Simulation summary

| compound | space group | system | theory | volume [Å³ per atom] | experimental value |
|---|---|---|---|---|---|
| antifluorite Mg2Si | - | -1.2% uniaxial strain along [111] | r2SCAN | 21 | unstrained Mg2Si (Fm-3m): volume = 21.22 Å³/atom (diffraction) |
| intermetallic NbW | P4/nmm, #129 | 2 + 2 superlattice | CHGNet 0.3.0 (machine-learned potential) | 17 | - |